hexagonal K3Sb: calculated and measured properties

Volume
- calculated, PET-OMat-S (machine-learned potential): 44.21 Å³/atom
- calculated, PBE+D3: 43.54 Å³/atom
- calculated, revPBE: 45.83 Å³/atom
- calculated, optB88-vdW: 42.33 Å³/atom
- calculated, DFT-PBEsol: 41.93 Å³/atom
- calculated, DFT (LDA): 39.03 Å³/atom
- calculated, hybrid DFT (HSE06): 43.32 Å³/atom
- calculated, vdW-DF2: 44.23 Å³/atom
- calculated, HSE06+D3: 39.42 Å³/atom
- calculated, PW91: 43.54 Å³/atom
- calculated, optB86b-vdW: 41.78 Å³/atom
- calculated, DFT-PBE: 43.79 Å³/atom
- calculated, BLYP+D3(BJ): 39.53 Å³/atom
- calculated, rSCAN: 43.35 Å³/atom
- measured: 42.02 Å³/atom (diffraction)

Formation energy
- calculated, MS2: -0.413 eV/atom
- calculated, PET-OMAD-S+D3(BJ) (machine-learned potential): -0.439 eV/atom
- calculated, DFT-PBEsol: -0.406 eV/atom
- calculated, the RPA on formation and cohesion (on r²SCAN's orbitals): -0.52 eV/atom
- calculated, DFT (LDA): -0.459 eV/atom
- calculated, DFT (r2SCAN): -0.553 eV/atom
- calculated, optB86b-vdW: -0.463 eV/atom
- calculated, PET-OMat-S (machine-learned potential): -0.41 eV/atom
- calculated, PW91: -0.52 eV/atom
- calculated, PET-OMAD-S (machine-learned potential): -0.408 eV/atom
- calculated, r²SCAN+rVV10: -0.551 eV/atom
- calculated, HSE06+D3: -0.509 eV/atom
- measured: -188 kJ/mol, or -0.487 eV/atom (formation enthalpy, hexagonal DO18, 298 K)
- measured: -45 kcal/mol, or -0.488 eV/atom (formation enthalpy, Na3Bi type, 298 K)
- measured: -180 kJ/mol, or -0.47 eV/atom (formation enthalpy, 298 K, thermochemical tables)

Band gap
- calculated, LDA (VWN): 0.33 eV
- calculated, DFT (LDA): 0.44 eV
- calculated, PBE0: 1.50 eV
- calculated, WC: 0.42 eV
- calculated, GW (G₀W₀@PBEsol): 0.75 eV
- calculated, mBJ: 1.70 eV
- calculated, hybrid DFT (HSE06): 0.98 eV
- calculated, PBE+D3: 0.44 eV
- calculated, PW91: 0.41 eV
- calculated, DFT (r2SCAN): 0.80 eV
- calculated, DFT-PBEsol: 0.42 eV
- calculated, revPBE: 0.49 eV
- calculated, DFT-PBE: 0.43 eV
- calculated, GW (G₀W₀@PBE): 0.83 eV
- measured: 1.1 eV (hexagonal, Na3As type, n-type)